1. O3 Sb1 Y1 (R3m, no. 160): M06-HF calculated band gap 10.7 eV
2. BaSnWO6 (P312): MS-PBEl calculated band gap 2.6 eV
3. stannite-type Cu2MnSnS4, (110)-plane biaxial strain: +1.5%, cell clamped out of plane: HSE06 calculated band gap 1.2 eV [observed: unstrained Cu2MnSnS4 (stannite, I-42m): band gap = 1.59 eV (direct)]
4. wurtzite GaN, +2.4% uniaxial deformation along [1-100], cell otherwise fixed: GLLB-SC calculated band gap 2.9 eV [observed: unstrained GaN (P63mc): band gap = 3.3 eV (0 K, direct)]
5. Zr3Al (Pmmn): HSE06 calculated band gap 0.0 eV [observed: Zr3Al (Pm-3m): band gap = 0 eV (a metal, no gap)]
6. Mg2Si2PSbAs2 (C2): RS-DDH calculated band gap 1.5 eV
7. Sc2TiSnN (P4/mmm): HSE06 calculated band gap 0.0 eV
8. Ge6 Nb2 Ta1 (C222, no. 21): HSE06 calculated band gap 0.0 eV
9. Cd1 In1 Ni1 Pd1 (F-43m, no. 216): HSE06 calculated band gap 0.0 eV
10. Mg2 O4 Si1 (P-3m1, no. 164), (0001)-plane biaxial strain: +3%, cell clamped out of plane: PBEsol calculated band gap 4.3 eV [observed: unstrained Mg2 O4 Si1 (Pnma): optical gap = 8.4 eV (optical absorption and reflectivity)]
11. Hg1 Li2 Si1 Te4 (I-42m, no. 121): HSE06 calculated band gap 1.6 eV
12. In2 Mg2 S2 Se3 (P-3m1, no. 164): rVV10 calculated band gap 0.4 eV
13. zircon-type ScPO4 (I4_1/amd, no. 141): PBEsol calculated band gap 4.7 eV [observed: band gap = 7.2 eV]
14. B1 PbSe, [110], [001] shear strain component = +6.75%: LC-ωPBE calculated band gap 3.7 eV [observed: unstrained PbSe (cubic, Fm-3m): band gap = 0.27 eV (300 K)]
15. In1 Ni3 (I4/mmm, no. 139): PBEsol calculated band gap 0.0 eV [observed: In1 Ni3 (P63/mmc): band gap = 0 eV (a metal, no gap)]
16. Ga3AlAs3P (R3m): GW (G0W0 from HSE06) calculated band gap 2.1 eV
17. Sn2BiNbO6 (R3): HSE06 calculated band gap 2.6 eV
18. C1 N5 V6 (Amm2, no. 38), in the unit cell of Ta6CN5: HSE06 calculated band gap 0.0 eV
19. Al5 Mo1 (Amm2, no. 38): PBEsol calculated band gap 0.0 eV
20. La1 Lu1 O8 Ta2 (C2, no. 5): r2SCAN calculated band gap 4.6 eV
21. Al6 Y2 Zn1 (C2/m, no. 12): LDA calculated band gap 0.0 eV
22. Hg3 S1 Se1 Te1 (P2_1, no. 4): r2SCAN+rVV10 calculated band gap 0.0 eV
23. Au1 Mo1 Ta2 (Fm-3m, no. 225): HSE06 calculated band gap 0.0 eV
24. ε-Ag3Sn (Pmmn, no. 59), -1.5% uniaxial strain parallel to [010]: r2SCAN+SOC calculated band gap 0.0 eV [observed: unstrained Ag3Sn (Pmmn): band gap = 0 eV (a metal, no gap)]
25. As1 P1 Pd1 Rb2 (P2_1/m, no. 11), (001)-plane biaxial strain: +2.4%, cell clamped out of plane: r2SCAN calculated band gap 1.3 eV
26. Ag1 Se3 Ta1 (Cmcm, no. 63): WC calculated band gap 0.0 eV
27. Ag1 Co1 Cu1 Ti1 (F-43m, no. 216): r2SCAN calculated band gap 0.0 eV
28. BaLaRu2Ge2 (P4mm): HSE12s calculated band gap 0.0 eV
29. F3 Ge3 O4 P1 (P1, no. 1): LDA calculated band gap 4.1 eV
30. Fe1 Si4 (Fmmm, no. 69): LDA+SOC calculated band gap 0.0 eV
31. Co1 N1 Ti2 (Cmcm, no. 63): LDA calculated band gap 0.0 eV
32. Ge1 O4 Si1 (P1, no. 1): r2SCAN calculated band gap 5.2 eV